First-principles data

Q: What does r²SCAN give for tungsten(IV) telluride (P-6m2) (-0.5% (0001) biaxial strain) (remark: doubtful)?
A: The orientationally averaged effective hole mass (harmonic average) is 0.599 m_0.

Task: estimate the GGA-PBEsol result for the Ta-W-Cr compound TaW4Cr4 (I4/mmm).
Answer: density of states N(E) averaged over approximately E_F ± 0.2 eV 0.554 states/eV per atom

Q: What does MACE-MPA-0 (machine-learned potential) give for the Fe-Pt-Ni compound Fe6PtNi (Fm-3m)?
A: The arithmetic mean of the Voigt and Reuss shear moduli is 41.58 GPa, the polycrystalline Young's modulus (Hill) is 114.8 GPa, the elastic stiffness constant C11 is 174.3 GPa, the elastic stiffness constant C12 is 153.4 GPa, the elastic stiffness constant C44 is 94.29 GPa and the Poisson's ratio (Hill) is 0.381.

Task: estimate the QSGW result for LiIrSi2O6 (R3).
Answer: calculated bandgap 5.87 eV

Q: What does GGA-PBEsol give for rutile vanadium(IV) oxide (P42/mnm) (udud magnetic order)?
A: The magnetic moment is 0.00 μB per atom.

Q: What does PET-OMat-S (machine-learned potential) give for SrMnSb2 (P4/nmm)?
A: The volume per atom is 27.5 Å^3/atom.

Q: What does r²SCAN give for the Ag-Ni compound Ag7Ni2 (Fmmm)?
A: The E_f is 0.17 eV per atom.

Q: What does MACE-MPA-0 (machine-learned potential) give for B5AlSb3As3 (P3m1) (remark: doubtful: the cell is unstable against strain in DFT)?
A: The elastic stiffness constant C44 is 30.54 GPa, the Poisson's ratio (Hill) is 0.348, the empirical Vickers hardness estimate is 5.700 GPa, the polycrystalline longitudinal sound velocity is 5.491 km/s, the transverse acoustic velocity v_T in polycrystalline form is 2.652 km/s and the elastic-constant Debye temperature T_D is 343.1 K.

Q: What does LDA (VWN) give for aluminium diboride (P6/mmm) (ε_[1-100] = +2%, uniaxial)?
A: The density of states N(E) averaged over approximately E_F ± 0.2 eV is 0.125 states/eV per atom.

Task: estimate the r2SCAN+rVV10 result for Si2H2Cl4 (P21/c).
Answer: volume per atom 22.6 Å^3/atom

Task: estimate the HSE12s result for β-stannous sulfide (+1% (001) biaxial strain).
Answer: calculated bandgap 0.62 eV
In experiments on unstrained SnS (herzenbergite, Pnma), the band gap is 1.1 eV (indirect).

Task: estimate the DFT-LDA result for Au5NiSb (P4/mmm) (on the lattice of Au5NiAs).
Answer: density of states N(E) averaged over approximately E_F ± 0.2 eV 0.464 states/eV per atom

Q: What does HSE06+D3(BJ) give for LuHI2 (P63/mmc) (on the lattice of LaHI2)?
A: The calculated smallest valence-to-conduction band gap at the same k-point is 3.498 eV.

Q: What does r²SCAN give for barium bismuth nitride (Ba6Bi3N2) (I4/mmm) (ε_[110] = -1%, uniaxial)?
A: The density of states N(E) averaged over approximately E_F ± 0.4 eV is 1.184 states/eV per atom, the ΔE vs. the undeformed cell is 0.417 meV/atom and the applied uniaxial stress (σ > 0 for tension) is -0.426 GPa.

Task: estimate the r²SCAN result for Ti2Ni3 (Cmcm).
Answer: a-axis length 13.27 Å, unit-cell parameter b 4.426 Å, cell parameter along the c axis 4.304 Å, crystallographic density D_x 7.145 g/cm³, average nearest-neighbor distance 2.448 Å and minimum first-shell coordination distance d_min of Ni 2.422 Å

Task: estimate the r²SCAN result for Cr2Pd3Pt5 (Pm) (spins ferromagnetic).
Answer: magnetic moment 0.62 μB per atom

Q: What does MACE-MPA-0 (machine-learned potential) give for the V-Zn compound VZn (P4/nmm)?
A: The E_f is 0.02 eV per atom.

Task: estimate the GGA-PBEsol result for lanthanum iron cobalt oxide (La2FeCoO6) (R-3) (ε_[0001] = -2.25%, uniaxial).
Answer: magnetic moment 0.50 μB per atom

Task: estimate the HSE result for the Mn-Fe-Co-Ni compound Mn3Fe9Co2Ni (Cm) (remark: doubtful: it includes the strain energy of another functional's geometry).
Answer: E_f 0.48 eV per atom

Q: What does HSE06+D3(BJ) give for 1T-tantalum disulphide (+2% [11-20] uniaxial strain, lateral dimensions fixed)?
A: The calculated bandgap is 0.00 eV.

Task: estimate the HSE result for In3AlP4 (R-3m).
Answer: calculated bandgap 0.00 eV
Experimentally, In3AlP4 (alloy, P63mc) has a band gap of 2.05 eV (nanostructure, 300 K, cathodoluminescence).

Task: estimate the PET-OMat-S (machine-learned potential) result for ZrSeTe (P3m1) (remark: doubtful: it includes the strain energy of another functional's geometry).
Answer: configurational energy (P21/m ordering taken as zero) 0.079 meV/atom

Q: What does r²SCAN give for Zr3TiIn2C2 (P3m1)?
A: The K_0 is 127 GPa.

Q: What does rev-vdW-DF2 give for manganese vanadium sulfide (MnV2S6) (C2/m)?
A: The calculated bandgap is 0.00 eV.

Q: What does HSE06+D3(BJ) give for Hf2VS2Se4 (P-3m1) (-0.8% uniaxial strain along [0001])?
A: The largest atomic spin magnetic moment is 1.316 μB, the ΔE vs. the undeformed cell is 0.267 meV/atom and the applied uniaxial stress (σ > 0 for tension) is -0.485 GPa.

Task: estimate the r²SCAN result for molybdenum cobalt silicide (Mo2Co3Si4) (Imm2) (+3.6% (001) biaxial strain).
Answer: d_max from Mo to its first coordination shell 2.423 Å and out-of-plane strain normal to (001) -2.776 %

Task: estimate the GGA-PBEsol result for beryllium mercury telluride (Be4HgTe5) (I-4m2).
Answer: imaginary part of the refractive index at 193 nm 2.617

Task: estimate the PET-OMAD-S (machine-learned potential) result for Al6InP6Sb (R3m).
Answer: lowest ω_opt(Γ) (< 0 if imaginary) 37.37 cm^-1

Task: estimate the r²SCAN result for high-temperature barium metasilicate (-1.2% (100) biaxial strain).
Answer: volume per atom 15.8 Å^3/atom

Q: What does HSE06+BSE give for gallium orthovanadate (Cmcm) (ε_[100] = -1.5%, uniaxial)?
A: The binding energy E_b of the lowest-energy direct exciton is 1.104 eV, the first bright exciton energy E_X is 3.984 eV and the refractive index at λ = 589 nm from the Bethe–Salpeter equation is 2.149.

Task: estimate the GGA-PBEsol result for the Mn-Ir-Pt-Sn compound Mn4Ir3PtSn4 (P-43m) (parallel spin alignment).
Answer: magnetic moment 1.11 μB per atom

Q: What does r2SCAN-L give for lithium thorium nitride (Li2ThN2) (P-3m1)?
A: The volume per atom is 12.9 Å^3/atom.
Measurements on Li2ThN2 (P-3) find a volume of 13.11 Å³/atom (diffraction).